DFT results

| compound | space group | case | lab value | functional | remark | theoretical bandgap [eV] |
|---|---|---|---|---|---|---|
| WC-type MoN | P-6m2 | +2.4% shear strain between [11-20] and [0001] | unstrained MoN (P63mc): band gap 0 eV (a metal, no gap) | HSE06 | - | 0.00 |
| Nb₂WC₃ | No. 38 | - | - | LDA | - | 0.00 |
| SnAlAgTe₄ | No. 82 | - | - | HSE06 | - | 1.34 |
| SnPbSSe | No. 10 | biaxially strained by -1.6% in the (010) plane | - | LDA | - | 0.00 |
| AgRh₂Y₃ | No. 123 | biaxially strained by -0.75% in the (001) plane | - | HSE06 | - | 0.00 |
| NiCoMn₂ | No. 119 | - | - | r²SCAN | doubtful: it relaxed to a cell whose proportions differ from the given one's by over 8% | 0.00 |
| Ni₂CoLu₃ | No. 123 | - | - | HSE06 | - | 0.00 |
| Nb₂TiB₄ | No. 71 | - | - | HSE06 | - | 0.00 |
| NbCuZn | P-6m2 | - | - | vdW-DF3-opt1 | - | 0.00 |
| AlNi | No. 38 | keeping the AgAl lattice | unstrained AlNi (CsCl structure, Pm-3m): band gap 0 eV (metallic, no gap) | GGA-PBEsol | - | 0.00 |
| Pt₃TeS₄Se | No. 146 | - | - | r2SCAN+rVV10 | - | 0.24 |
| Li₄PdY | No. 216 | - | - | r2SCAN-L | - | 0.00 |
| PtRh₃Ir₂Ti₂ | No. 69 | - | - | BLYP | - | 0.00 |
| YCu | Pm-3m | - | band gap 0 eV (B2 (CsCl type), a metal, no gap) | LDA | - | 0.00 |
| AgCuTi₄ | No. 123 | - | - | r2SCAN+SOC | - | 0.00 |
| ZrInLiSe₃ | No. 11 | - | - | HSE06 | - | 0.95 |